pyrochlore Tl2Mn2O7: calculated and measured properties

### Curie temperature
| source | value | notes |
|---|---|---|
| r2SCAN+U fit to orders, Monte Carlo | 140 K | calculated |
| r2SCAN+U | 139 K | calculated |
| expt. | 123.2 K | - |
| expt. | 118 K | pyrochlore |

### Curie-Weiss temperature
| source | value | notes |
|---|---|---|
| r2SCAN+U | 211 K | calculated |
| r2SCAN+U fit to orders | 211 K | calculated |
| expt. | 175 K | - |